With DFT-LDA, we obtain for AsIn3P2 (Cm, #8) an atomic volume of 26 Å³ per atom. With DFT (PBE), we obtain for rocksalt BrLi (Fm-3m, #225) an atomic volume of 21 Å³ per atom. As measured, it has a volume of 20.81 Å³/atom (diffraction). Calculations on CuAu-I ordered As2GaIn (P-4m2, #115) (at a pressure of 3 GPa) with DFT-LDA yield an atomic volume of 24 Å³ per atom. With DFT (PBEsol), we obtain for Ta2NbMoCo8 (P3m1) a magnetic moment per atom of 0.4 μ_B/atom.